First-principles data

HSE06 hybrid DFT run on Li₂MnO₂ (I4̄2d) finished: mean atomic volume = 10.8 A^3/atom [expt.: Li2MnO2 (P-3m1): volume = 9.38 Å³/atom (diffraction)]
r2SCAN meta-GGA run on Ti7Ge (P222) finished: mean atomic volume = 16.9 A^3/atom
r2SCAN+rVV10 run on CoTiW₂S₆ (P312) finished: mean atomic volume = 17.3 A^3/atom
r2SCAN meta-GGA run on CaCu₄O₃ (Pmma) finished: mean atomic volume = 11.8 A^3/atom
r2SCAN+U run on Sr₂MoO₄ (I4/mmm) finished: mean atomic volume = 14.3 A^3/atom
r2SCAN+rVV10 run on GaAt₃ (C2/m) finished: mean atomic volume = 43.6 A^3/atom
r2SCAN meta-GGA run on Na₁₅BaIn₄O₉F₁₁ (Cm) finished: mean atomic volume = 12.7 A^3/atom
r2SCAN+rVV10 run on HfSiF₈ (P2₁) finished: mean atomic volume = 13.7 A^3/atom
r2SCAN meta-GGA run on Ba₃WInP₄ (P2₁/c) finished: mean atomic volume = 30.1 A^3/atom
r2SCAN+rVV10 run on Au₂IrWSe₆ (P1̄) finished: mean atomic volume = 23.0 A^3/atom
r2SCAN+rVV10 run on FeIn₂Te₄ (Cm) finished: mean atomic volume = 33.5 A^3/atom
r2SCAN meta-GGA run on LaGaWO₆ (P3̄1c) finished: mean atomic volume = 13.2 A^3/atom
r2SCAN+rVV10 run on Cu₅AlO₃S (Cmc2₁), no spin finished: mean atomic volume = 12.8 A^3/atom
r2SCAN+rVV10 run on gallium(II) oxide (Pnma) finished: mean atomic volume = 12.2 A^3/atom
r2SCAN meta-GGA run on Ta₂PtSn₃ (P3m1) finished: mean atomic volume = 24.4 A^3/atom
r2SCAN+U run on Cu2CoO2 (Cccm) finished: mean atomic volume = 16.5 A^3/atom